DFT results

| Crystal | Symmetry | Case | Theory | Remark | Result | expt. |
|---|---|---|---|---|---|---|
| ordered In0.5Ga0.5Te | No. 166 | - | PBE | - | ΔHf -0.25 eV per atom | - |
| (100) Ga3As2Sb surface | No. 119 | slab thickness = 8.2 Å | HSE06 | - | E_vac − E_VBM 5.04 eV | - |
| ZnMg5O6 | No. 12 | neutral vacancy on the O sublattice (next to 5 Mg and 1 Zn), supercell size: 36 atoms, reference: pure elements | PBE | - | E_f 5.87 eV | - |
| NbTi2N3 | No. 139 | Sn incorporated on the Nb sublattice, site fraction 1/5 | LDA | doubtful: it includes the strain energy of another functional's geometry | substitution energy 5.72 eV | - |
| MoWSe3Te | No. 26 | atomically thin sheet, layer count 1 | optB88-vdW | - | computed energy band gap 1.35 eV | - |
| ordered Hf0.5Ti0.5Cl4 | No. 2 | - | rev-vdW-DF2 | doubtful | harmonic mean of the directional hole effective masses 1.829 m_e | - |
| Mg4GeSiO8 | No. 156 | - | HSE06@PBE | - | computed max. energy gap near EF 5.834 eV; computed occupied-unoccupied gap 5.834 eV | - |
| BeFeCoSi | F-43m | (110) surface, 9.4 Å film | LDA | doubtful: it includes the strain energy of another functional's geometry | specific surface energy 3.08 J/m2 | - |
| TiO2-II | - | - | LDA | - | volume per atom 9.9 Å³ per atom | TiO2 (P42/mnm): volume 10.40 Å³/atom (diffraction) |
| Al4N3P | No. 156 | - | PBEsol | - | average DOS within approximately ±0.4 eV of the Fermi level 0.076 states/eV per atom | - |
| (10-11) BeF2 surface | No. 180 | slab thickness = 10.0 Å | r2SCAN | - | E_vac − E_VBM 9.35 eV | - |
| SnTiS2Se2 | No. 156 | neutral S-on-Sn antisite, supercell size: 24 atoms, reference: pure elements | r²SCAN+D3(BJ) | - | E_f 2.64 eV | - |